Simulation summary

1. Sn$_{3}$SeS$_{5}$, atomically thin sheet: PBE+D3(BJ) (remark: doubtful: it includes the strain energy of another functional's geometry) E$_{mix}$ (reference: SnSe$_{2}$ and SnS$_{2}$ sheets of the same type) 2.304 meV atom⁻¹
2. HfZrS4 (I-4m2), (100) surface, 7.6 Å film: PBE ionization potential (IP) 5.78 eV
3. Cd$_{2}$HgTe$_{3}$ (I$\bar{4}$m2), neutral native Cd interstitial (Cd$_{i}$), 30-atom cell, from the pure elements: PBE (remark: doubtful: it includes the strain energy of another functional's geometry) formation enthalpy 0.95 eV
4. carbon (C) (R$\bar{3}$m), atomically thin sheet, 3 layers: LDA (remark: doubtful) electron work function 4.53 eV [experiment: C (graphene, P63/mmc): work function = 4.6 eV (monolayer)]
5. orthorhombic calcium chloride (010) surface (Pnnm), 12.8 Å film: r²SCAN mean distance to the closest neighbouring atom 2.706 Å, slab thickness between the outermost nuclei 12.23 Å, minimum interatomic distance 2.657 Å
6. ordered SnS$_{1.25}$Se$_{0.75}$ (Cm), neutral Se vacancy (VSe) (site 2 of 3), 24-atom cell: HSE06 calculated largest energy gap near the Fermi level 1.084 eV, calculated highest occupied to lowest unoccupied eigenvalue gap 1.084 eV [experiment: undoped SnS1.25Se0.75 (alloy, P-3m1): optical gap = 1.71 eV (300 K, piezoreflectance)]
7. zinc-blende Sn$_{0.5}$Ge$_{0.5}$, As-on-Ge substitution (AsGe), 6.25% As: PBE lattice constant a 6.224 Å, ⟨d⟩ from the doped site to its 4 NNs 2.744 Å, relative variation of the volume per atom 0.897 %
8. palladium (Pd), (001)-oriented slab, about 10 Å thick: PBEsol DOS near E$_{F}$ (about ±0.2 eV) 2.043 states/eV per atom
9. CdS (P63/mmc), (10-10) surface, 6.6 Å film: PBEsol electron affinity χ 4.78 eV [experiment: CdS (P63mc): electron affinity = 4.8 eV (single crystal, photoemission)]
10. stannite Cu2ZnGeS4 (I-42m), neutral Cu vacancy, 32-atom cell, from the pure elements: PBEsol formation enthalpy 0.73 eV
11. CaPd$_{2}$Ge$_{2}$ (100) surface (I4/mmm), 6.4 Å film: r²SCAN mean distance to the closest neighbouring atom 2.582 Å, slab thickness between the outermost nuclei 4.560 Å, minimum interatomic distance 2.415 Å
12. YSc$_{4}$N$_{5}$ (C2/m), neutral Sc vacancy (VSc) (site 1 of 2), 30-atom cell: PBEsol mean radial shift ⟨Δr⟩ of the defect's first neighbours (negative if inward) 0.178 Å, largest atomic shift in the host crystal 0.228 Å
13. ordered Sb$_{2}$Se$_{0.5}$Te$_{2.5}$, atomically thin sheet: PBE lattice constant a 4.258 Å, lattice parameter b 7.375 Å, distance between the outermost atomic planes 7.399 Å
14. Nb$_{2}$SC (010) surface (Imm2), 4.8 Å film: PBE mean distance to the closest neighbouring atom 2.244 Å, slab thickness between the outermost nuclei 3.215 Å, minimum interatomic distance 2.089 Å
15. InGaAsSb (11$\bar{2}$0) surface (P3m1), 8.6 Å film: vdW-DF-cx (remark: doubtful: it includes the strain energy of another functional's geometry) surface energy 0.54 J m⁻²
16. SnGeSi$_{6}$C$_{8}$ (Cm): PBE+D3 hole effective mass m$_{h}$* harmonically averaged over directions 0.561 m_e
17. CdZnTe2 (P3m1), (11-20) surface, 13.3 Å film: r²SCAN mean distance to the closest neighbouring atom 2.670 Å, slab thickness between the outermost nuclei 11.91 Å, minimum interatomic distance 2.578 Å
18. A15 Nb3Ge (Pm-3n), As substituting for Ge, 1 in 8: SevenNet-l3i5 (machine-learned potential) ΔE$_{sub}$ -0.29 eV
19. SnPtS$_{4}$ (P2/m): LDA hole effective mass m$_{h}$* harmonically averaged over directions 0.428 m_e
20. wurtzite CuCl (P63mc): HSEsol calculated bandgap energy 2.25 eV [experiment: CuCl (γ, F-43m): band gap = 3.39 eV]
21. VBC (11$\bar{2}$0) surface (P$\bar{6}$m2), 6.9 Å film: LDA DOS near E$_{F}$ (about ±0.2 eV) 0.622 states/eV per atom
22. rock-salt zinc(II) oxide (001) surface, 8.7 Å film: PBE electron affinity χ 4.53 eV [experiment: ZnO (P63mc): electron affinity = 4.3 eV (quoted as conduction band energy)]
23. Au$_{2}$Na (Fd$\bar{3}$m), neutral Na-on-Au antisite defect (NaAu), 24-atom cell, Na-rich: r²SCAN formation enthalpy -0.21 eV
24. 1T-vanadium ditelluride, atomically thin sheet, 1 layer: LDA DOS near E$_{F}$ (about ±0.2 eV) 0.655 states/eV per atom, spin polarisation in the vicinity of the Fermi level -19.12 %, largest local magnetic moment (spin contribution) 0.836 μ_B
25. Pt$_{3}$Zn$_{3}$Al$_{2}$ (Pm), neutral Pt vacancy (VPt) (site 2 of 3), 32-atom cell: AM05 DOS near E$_{F}$ (about ±0.4 eV) 0.283 states/eV per atom
26. titanium(II) sulfide (TiS) (P$\bar{6}$m2), (11$\bar{2}$0)-oriented surface, 6.5 Å film: BLYP (remark: doubtful: the gap is so narrow that the bands may be crossed or inverted) calculated bandgap energy 0.03 eV
27. L10 PtNi (110) surface (P4/mmm), 9.5 Å film: PBE (remark: doubtful: it includes the strain energy of another functional's geometry) surface energy 2.31 J m⁻²
28. niobium mononitride (NbN) (I4$_{1}$md), (110)-oriented surface, 5.1 Å film: PBE calculated minimum direct energy gap 0.301 eV
29. BAs (Fmm2), sheet, 4 layers: rVV10 electron affinity χ 4.42 eV
30. ferroelectric LN (11$\bar{2}$0) surface (R3c), 10.4 Å film: PBE ionization potential (IP) 6.69 eV
31. grattarolaite (Fe$_{3}$PO$_{7}$): PBE (remark: not the ground state) largest local magnetic moment (spin contribution) 4.050 μ_B [experiment: ordered moment = 4.14 μB (for Fe, at 4.5 K, by neutron diffraction, on a powder)]
32. MgZnO2 (P3m1), (11-20) surface, 8.2 Å film: PBE surface energy 1.10 J m⁻²